Computed values

Bi₂GeTe₄ [R3̄m, rhombohedral]
functional: optB88-vdW
atomic volume: 33.3 Å3/atom
measured: volume 29.61 Å³/atom (diffraction)

Cu₃Mg₂Zn [P6₃/mmc, hexagonal]
functional: r2SCAN+rVV10
atomic volume: 14.2 Å3/atom

NiPdSi₂ [Pmc2₁, orthorhombic]
functional: r²SCAN
atomic volume: 13.3 Å3/atom

CuPdZn₃ [Pnma, orthorhombic]
functional: r²SCAN
atomic volume: 13.4 Å3/atom

InTe₂Y [R3̄m, rhombohedral]
functional: r²SCAN
atomic volume: 34.1 Å3/atom

LaNaPb₂ [P4/mmm, tetragonal]
functional: r²SCAN
atomic volume: 29.7 Å3/atom

La₂Mo₂O₉ [P1, triclinic]
functional: r²SCAN
atomic volume: 14.3 Å3/atom

ordered In₀.₅Ga₁.₅O₃ [Cm, monoclinic]
functional: B3LYP
atomic volume: 12.2 Å3/atom